Calculated properties

crystal, symmetry, case, theory, volume per atom [Å^3/atom], experiment
tetragonal Cu4OCl2, I4/mmm, at p = 6 GPa, DFT-PBEsol, 13.4, -
monoclinic Dy2Co3Si5, C2/c, -, DFT-PBE, 14.8, volume = 14.69 Å³/atom (diffraction)
cubic HgCo3Mn4O12, Im-3, -, PBE+U, 10.3, -
tetragonal Cs2InPBr6, P4/mmm, -, DFT-r2SCAN, 34.0, -
rutile germania, P42/mnm, uniaxial strain ε = -3% along [001], rigid-ion Morse (force field), 9.3, unstrained GeO2 (P42/mnm): volume = 9.20 Å³/atom (diffraction)
tetragonal NbSF2, P4/mmm, (001) plane strained biaxially by -1.5%, MS2, 18.8, -
cubic Sr2ZrTiO6, Fm-3m, -, DFT-PBE, 13.4, -
monoclinic potassium niobate, C2/m, -, DFT-r2SCAN, 15.8, KNbO3 (P4mm): volume = 12.98 Å³/atom (diffraction)
cubic HgAl2S4, Fd-3m, -, MACE-MPA-0 (machine-learned potential), 19.9, HgAl2S4 (I-4): volume = 22.07 Å³/atom (diffraction)
triclinic Re3S4Cl, P-1, (001) plane strained biaxially by +1.5%, PET-OMAD-S+D3(BJ) (machine-learned potential), 19.0, -
monoclinic Mn2Ge2Se3Te, Pm, uniaxial strain ε = -2.4% along [100], rev-vdW-DF2, 21.9, -
In3GaP4, Cm, +0.5% biaxial strain in the (100) plane, PET-MAD-S 1.6 (machine-learned potential), 24.5, -
rhombohedral ordered SnS0.5Se0.5, R-3m, (10-10) plane strained biaxially by -3%, PET-OMAD-S (machine-learned potential), 24.3, -
orthorhombic ordered Ta0.25Nb0.75N, Pmm2, -, SCAN, 10.9, -
orthorhombic AuAg2CuIn12, Pmm2, at p = 0.5 GPa, PET-MAD-S 1.6 (machine-learned potential), 24.0, -
cubic Hf2Ga6C, Fm-3m, -, DFT-PBEsol, 15.9, -
CdZnO2, P-4m2, +1.5% uniaxial strain along [100], DFT-PBE, 14.5, -
La3Ge2N3O4, I-4m2, -, PET-OMAD-S (machine-learned potential), 12.6, -
rhombohedral ordered In0.625Al0.375P, R3m, "R3m ordering, 12% unlike pairs", DFT-PBEsol, 23.5, -
Ba2YNbO6, Fm-3m, -2% biaxial strain in the (111) plane, rev-vdW-DF2, 15.0, unstrained Ba2YNbO6 (Fm-3m): volume = 14.99 Å³/atom (diffraction)
orthorhombic NiCu7, Cmmm, at p = 4 GPa, EAM (force field), 11.4, -
monoclinic Co5Ni, P2/m, (001) plane strained biaxially by +1.5%, DFT-PBEsol, 10.6, -
diamond-cubic Ge, Fd-3m, -, DFT (LDA), 22.6, "volume = 22.64 Å³/atom (298 K, diffraction)"
14H-silicon carbide, P3m1, (0001) plane strained biaxially by -2.4%, PET-MAD-S 1.6 (machine-learned potential), 9.9, unstrained SiC (P3m1): volume = 10.35 Å³/atom (diffraction)